Task: estimate the PBE result for MgB₄N₄ (space group No. 164).
Answer: bulk modulus 283 GPa

Q: What does r2SCAN+rVV10 give for CsRbNaSb (space group No. 216)?
A: The bulk modulus is 17 GPa.

Task: estimate the r2SCAN result for Sc4ZrTl3 (space group I4/mcm).
Answer: bulk modulus 78 GPa

Q: What does r2SCAN give for ScIrIn (space group Pnma) (no spin)?
A: The bulk modulus is 114 GPa.

Task: estimate the r2SCAN result for NaSrSb (space group No. 189).
Answer: bulk modulus 31 GPa

Task: estimate the PBE result for HfTaCo (space group Fddd).
Answer: bulk modulus 178 GPa

Q: What does PBE give for Zn₂TiO₄ (space group No. 74)?
A: The bulk modulus is 154 GPa.
Experiment gives Zn2TiO4 (alloy, Fd-3m) a bulk modulus of 162 GPa (synchrotron XRD in a diamond-anvil cell).

Q: What does r2SCAN+rVV10 give for BiP₆F₃ (space group No. 2)?
A: The bulk modulus is 37 GPa.

Q: What does r2SCAN+rVV10 give for CsAg₃HgTe₃ (space group No. 67)?
A: The bulk modulus is 31 GPa.

Task: estimate the r2SCAN result for Mn5RhPd2 (space group I4/mmm).
Answer: bulk modulus 135 GPa

Q: What does r2SCAN give for TaPd6In (space group P4/mmm)?
A: The bulk modulus is 187 GPa.

Q: What does r2SCAN+rVV10 give for Na₂AuBi (space group No. 63)?
A: The bulk modulus is 28 GPa.